rhombohedral IrRh (No. 166) | r2SCAN+SOC | volume 14 Å³/atom
orthorhombic Ru4Al3Sn (No. 47), lattice parameters set to Ru4Al3Ge values | HSE06 | density of states within about 0.2 eV of the Fermi level 0.488 states/eV per atom
cubic chromium monocarbide (No. 225) | PBEsol | density of states within about 0.4 eV of the Fermi level 0.953 states/eV per atom | spin polarisation near the Fermi level 34.79 % | highest zone-centre vibration of the computed cell 612.2 cm⁻¹ | largest spin moment on one atom 0.878 μB
Cs2AgBiCl6 double perovskite (Fm-3m), -2.4% biaxial strain in the (001) plane | mBEEF | volume 32 Å³/atom; vs experiment: unstrained Cs2AgBiCl6 (Fm-3m): volume 31.43 Å³/atom (293 K, diffraction)